Simulation summary

Within PET-OMat-S (machine-learned potential), NiPt (R-3m) is found to have an atomic volume of 13 Å³ per atom. KNa2Nb3S9 (P3m1) was studied in PET-OMat-S+D3(BJ) (machine-learned potential), where its atomic volume equals 23 Å³ per atom. ordered FeTe0.5Se0.5 (R-3m) was studied in DFT (PBEsol) (remark: doubtful), where its atomic volume equals 16 Å³ per atom. In the lab, Li (Im-3m) shows a volume of 21.05 Å³/atom (20 K, diffraction). bcc Li was studied in BLYP, where its atomic volume equals 20 Å³ per atom.